Simulation summary

## TaRh₂Al (P4/mmm), uniaxial strain ε = -1% along [110]
HSE06 results
computed band-gap energy: 0.00 eV

## BeCdHg₄Zn₂Te₈ (Cm), under 2 GPa pressure
HSE06 results
computed band-gap energy: 0.89 eV

## YLu₂Au₃ (P4/mmm)
HSE06 results
computed band-gap energy: 0.00 eV

## Ta₃Si₅C₈ (P3m1)
HSE06 results
computed band-gap energy: 0.00 eV

## UCo₂Ge₂ (I4/mmm), (001) in-plane biaxial strain of +0.8%
PBEsol+SOC results
remark: doubtful
computed band-gap energy: 0.00 eV
experimental value: unstrained UCo2Ge2 (LT, ThCr2Si2 type, I4/mmm): band gap 0 eV (a metal, no gap)

## B2 CoGa (Pm-3m), -1.5% biaxial strain in the (111) plane
HSE06 results
computed band-gap energy: 0.00 eV

## LuCo (R-3m)
LDA results
computed band-gap energy: 0.00 eV

## ZnO (R3m), (10-10) in-plane biaxial strain of -1%
PBEsol+D3 results
computed band-gap energy: 0.84 eV
experimental value: unstrained ZnO (phase not stated): band gap 3.37 eV (bulk literature value)

## Ru₂As₂TeSe (P-1), under 6 GPa pressure
HSE06 results
computed band-gap energy: 1.66 eV

## Pb₂Bi₂Se₅ (P-3m1), fixed Pb₂Bi₂S₅ cell
r2SCAN-L results
computed band-gap energy: 0.00 eV

## 1T-VS₂ (P-3m1)
HSE06+D3(BJ) results
computed band-gap energy: 0.00 eV

## TaO2 (I41/a)
HSE06 results
computed band-gap energy: 1.32 eV
experimental value: TaO2 (P42/mnm): band gap 0.3 eV (film, spectroscopic ellipsometry)